First-principles data

AsB$_3$PSb in Cm, #8
functional: DFT (LDA)
theoretical width of the largest electronic gap close to E$_F$: 0.720 eV
theoretical ε(lowest unoccupied) − ε(highest occupied): 0.720 eV

WSTe in Pmma, sheet, 1 layer
functional: DFT-r2SCAN
CBM depth below vacuum: 3.7 eV

Al$_5$CoCuNi$_3$ in P4mm, #99, Pt substitutional on Ni (site 1 of 3), 1-in-12 replacement
functional: DFT-r2SCAN
DOS within ~0.4 eV of E$_F$: 0.354 states/eV per atom
electron spin polarization in an energy window around E$_F$: 0.70 %
M$_{tot}$ per cell: 2.808 μ_B
maximum atom-resolved spin moment: 0.811 μ_B

K2CuBr3 in Pnma, I substituting for Br (site 1 of 3), 1 in 24
functional: r2SCAN+D4
energy of substitution: 0.6 eV

stannite CdCu$_2$S$_4$Sn in I-42m, #121, Bi substitutional on Sn, 1-in-4 replacement
functional: DFT-r2SCAN
a-axis lattice constant: 5.608 Å
c: 10.96 Å
average distance from the impurity site to the 4 nearest atoms: 2.638 Å
ΔV$_{atom}$/V$_{atom}$: 1.592 %

Pb$_3$SeSn$_3$Te$_5$ in P2/m, #10, In substitutional on Pb (next to 6 Te), 1-in-6 replacement
functional: DFT-r2SCAN
energy of substitution: 0.4 eV

Nb$_5$Se$_4$ in I4/m, #87, Ga substitutional on Nb (7-fold site), 1-in-15 replacement
functional: DFT-r2SCAN
DOS within ~0.4 eV of E$_F$: 0.491 states/eV per atom

RuCoCu2Al6 in P3m1
functional: WC
remark: doubtful: it includes the strain energy of another functional's geometry
E$_f$: -0.4 eV per atom

GaO$_4$V in Cmcm, #63, (110)-oriented surface, 4.6-Å-thick slab
functional: SOGGA
remark: doubtful: it includes the strain energy of another functional's geometry
E$_{surf}$: 0.6 J m-2

MgHfO3 in R-3
functional: DFT-r2SCAN
E$_f$: -3.4 eV per atom

MgNiO$_3$ in Pnma, #62
functional: SevenNet-0 (machine-learned potential)
wavenumber of the lowest-lying optical phonon at the Brillouin zone centre (negative if imaginary): 78.54 cm-1

ordered CdGe$_{0.5}$Si$_{0.5}$P$_2$ in I-4, #82
functional: DFT-HSE06
isotropic shear modulus μ (Hill approximation): 41.78 GPa
modulus of elasticity (Hill average): 106.6 GPa
elastic stiffness constant C$_{11}$: 121.6 GPa
elastic stiffness constant C$_{12}$: 57.03 GPa
elastic stiffness constant C$_{13}$: 62.34 GPa
elastic stiffness constant C$_{33}$: 106.6 GPa

Y2TiPt3Al4 in P-4m2, neutral Al-on-Pt antisite (8-fold site), 30-atom cell, from the pure elements
functional: PET-MAD-S 1.6 (machine-learned potential)
energy of formation: 1.6 eV

BaSSe in Cmcm, #63, 2D form, number of layers: 1
functional: rev-vdW-DF2
CBM depth below vacuum: 3.4 eV

N$_2$ScY in I4$_1$/amd, #141, (001)-oriented surface, 9.3-Å-thick slab
functional: MS2
VBM depth below vacuum: 3.3 eV

ordered LiIn$_{0.5}$Al$_{0.5}$Se$_2$ in I-42m, #121
functional: DFT-r2SCAN
a-axis lattice constant: 5.692 Å
c: 12.07 Å

CaO$_2$Zn in P3$_1$21, #152, (10-10)-oriented surface, 15.7-Å-thick slab
functional: DFT-HSE06
average nearest-neighbor distance: 1.989 Å
extent of the slab's atomic coordinates along the surface normal: 14.40 Å
smallest interatomic separation: 1.818 Å

Cd$_2$PTi$_6$ in P-62m, #189
functional: DFT-PBEsol
mean atomic volume: 17 Å³/atom

MoTa$_3$ in I4/mmm, #139, neutral Ta antisite on the Mo site, 32-atom simulation cell
functional: DFT-r2SCAN
DOS within ~0.4 eV of E$_F$: 1.062 states/eV per atom

Cu$_2$NiO$_3$ in Pmmn, #59
functional: DFT-HSE06
remark: not the ground state
net magnetization: 0.7 μB per atom

AlAsGa$_5$P$_5$ in P3m1, #156, Si substitutional on P (site 1 of 5), 1-in-15 replacement
functional: DFT-r2SCAN
a-axis lattice constant: 3.869 Å
c: 19.25 Å
average distance from the impurity site to the 4 nearest atoms: 2.381 Å
ΔV$_{atom}$/V$_{atom}$: 0.446 %

Sr2MgMoO6 in P-1
functional: DD-RSH-CAM
theoretical width of the largest electronic gap close to E$_F$: 4.772 eV
theoretical ε(lowest unoccupied) − ε(highest occupied): 4.772 eV
experimental value: optical gap 2.7 eV (at room temperature, from the onset of optical absorption)

AgPt$_3$Sr$_{12}$ in R-3, #148
functional: DFT-r2SCAN
E$_f$: -0.5 eV per atom

INU in P4/nmm, #129
functional: DFT-HSE06
net magnetization: 0.7 μB per atom

Fe$_3$Ni$_3$Pt$_2$ in Pmmm, #47
functional: DFT-r2SCAN
a-axis lattice constant: 3.665 Å
unit-cell edge length b: 3.675 Å
c: 7.385 Å

Ir$_3$Y$_5$ in P6$_3$/mcm, #193, Ta substitutional on Y (14-fold site), 1-in-20 replacement
functional: BEEF-vdW
remark: doubtful: it includes the strain energy of another functional's geometry
energy of substitution: 1.0 eV

GeIn$_2$La$_3$ in P-3m1, #164, (10-10)-oriented surface, 14.0-Å-thick slab
functional: DFT-r2SCAN
theoretical band gap E$_g$: 0.0 eV

C$_2$NbSc in P6$_3$/mmc, #194, La substitutional on Sc, 1-in-8 replacement
functional: optPBE-vdW
energy of substitution: 3.5 eV

GeO$_8$Sc$_4$ in C2/m, #12, (100)-oriented surface, 5.0-Å-thick slab
functional: DFT-PBEsol
CBM depth below vacuum: 3.3 eV

Hf$_3$Te$_8$V in R-3m, #166
functional: DFT (LDA)
remark: doubtful
net magnetization: 0.1 μB per atom

L12 TiPt3 in Pm-3m, Fe substituting for Pt, 1 in 24
functional: DFT-r2SCAN
energy of substitution: 0.7 eV

MgIn4Ga4 in I4/mmm, (001) surface, 4.7 Å film
functional: GAM
remark: doubtful: it includes the strain energy of another functional's geometry
E$_{surf}$: 0.5 J m-2